[PBE] NiO [R3̄m, No. 166], neutral hydrogen in an interstitial position (Hᵢ), 28-atom cell: largest displacement of a host atom = 0.267 Å
[r²SCAN+SOC] Ta2BP, (11-20) film, about 8 Å thick (on the ordered crystal's own axes), with C for the outermost B: electronic density of states near the Fermi level (within about 0.2 eV) = 0.480 states/eV per atom
[PBE0@PBE] ordered In₀.₅Ga₀.₅S₀.₅Se₀.₅ [R3m, No. 160], sheet, 4 layers (remark: doubtful): conduction band minimum below the vacuum level = 4.2 eV
[PBE+D3(BJ)] TiSn3S7Se [Cm]: mean atomic volume = 22 Å^3/atom
[PBE] NbSi₅C₆ [P3m1, No. 156]: electronic density of states near the Fermi level (within about 0.4 eV) = 0.199 states/eV per atom
[LDA] alpha-Al₂O₃ [R3̄c, No. 167]: mean atomic volume = 8 Å^3/atom [measured: volume = 8.50 Å³/atom (diffraction)]
[vdW-DF2] delafossite CuInO₂ [R3̄m, No. 166]: theoretical widest DOS gap near the Fermi level EF = 0.339 eV, theoretical occupied-unoccupied gap = 0.339 eV
[PBE+D3] BiSbSeTe₂ [R3m, No. 160], sheet, 1 layer (remark: doubtful): ionisation energy = 5.2 eV